Compound, Space group, Case, measured, Functional, Remark, Result
Cs2Pb2O3, I2_13, -, -, DD-r2SCANH with spin-orbit coupling, -, theoretical bandgap energy 2.6 eV
RbNbO2, P6_3/mmc, -, -, DFT-HSE06, -, magnetic moment per atom 0.0 Bohr magnetons per atom
KNa2CuO2, I4mm, -, -, "r2SCAN, of the electrons alone, at long wavelengths", -, n 1.775; optical birefringence 0.018
RbAgTe, P4/nmm, -, -, HSE06+D3, -, theoretical bandgap energy 1.7 eV
Ca2AcHF6, Imm2, -, -, DFT-r2SCAN, -, bulk modulus B 94 GPa
RaPbF6, R-3, -, -, DFT-r2SCAN, -, mass per unit volume 7.14 g/cm^3; signed distance to the hull of all other phases (positive above) -78 meV per atom; cohesive energy 4.14 eV/atom
NaMo6Se6S2, R-3, -, -, DFT-r2SCAN, -, rms group velocity of electrons at the Fermi energy 1.41 10⁵ m/s; largest plasma frequency divided by the smallest 1.11
Li3La7(BO3)8, P1, "gap: HSE06, wavelength: 266, thickness: 500", -, "an independent-particle absorption spectrum (r2SCAN, shifted to HSE06's gap)", -, theoretical absorption onset relative to the band gap 0.15 eV; RI at 266 nm 1.92; birefringence (λ = 266 nm) 0.082
KTeSe, I-42d, -, -, DFT-r2SCAN, -, formation energy -0.8 eV/atom
BaBiCl, I4/mmm, -, -, r2SCAN+rVV10, -, magnetic moment per atom 0.0 Bohr magnetons per atom
rock-salt RbH, Fm-3m, -, "formation enthalpy -52.3 kJ/mol (single crystal, 298 K)", DFT-HSE06, -, formation energy -0.2 eV/atom
columbite-type ZrTi2O6, -, -, -, DFT-r2SCAN, -, static dielectric constant 38
HP-bismuth oxide, -, -, Bi2O3 (P-421c): volume 16.91 Å³/atom (diffraction), DFT-r2SCAN, -, volume 16 Å3/atom
indium oxyhydroxide (InO(OH)), Pmn2_1, -, -, DFT-r2SCAN, without LO-TO splitting, ω_max(Γ) 2665 cm⁻¹
Ge4As3P5, Cm, -, -, r2SCAN+rVV10, -, magnetic moment per atom 0.0 Bohr magnetons per atom
LiTi2N3, Cmcm, -, -, r2SCAN+rVV10, -, magnetic moment per atom 0.0 Bohr magnetons per atom